{"compound": "ZrHfO₄", "space_group": "No. 119", "method": "GGA-PBEsol", "volume [Å³ per atom]": 14.0}
{"compound": "HfNbN2", "space_group": "C2/m", "method": "GGA-PBE", "volume [Å³ per atom]": 11.2}
{"compound": "LaGe₂NbO₈", "space_group": "No. 119", "method": "GGA-PBEsol", "volume [Å³ per atom]": 12.6}
{"compound": "cubic GaP", "method": "PBE+D3(BJ)", "volume [Å³ per atom]": 20.7, "measured": "volume = 20.24 Å³/atom (diffraction)"}
{"compound": "GeSiCSn", "space_group": "No. 160", "method": "GGA-PBE", "volume [Å³ per atom]": 19.5}
{"compound": "ZnSiO3", "space_group": "R32", "method": "GGA-PBE", "volume [Å³ per atom]": 9.2, "measured": "ZnSiO3 (C2/c): volume = 11.05 Å³/atom (diffraction)"}
{"compound": "WTi₂Si₆", "space_group": "No. 12", "method": "GGA-PBEsol", "volume [Å³ per atom]": 13.7}
{"compound": "Mo₂W₂S₂Te₅Se", "space_group": "No. 6", "method": "PET-OMAD-S+D3(BJ) (machine-learned potential)", "volume [Å³ per atom]": 20.9}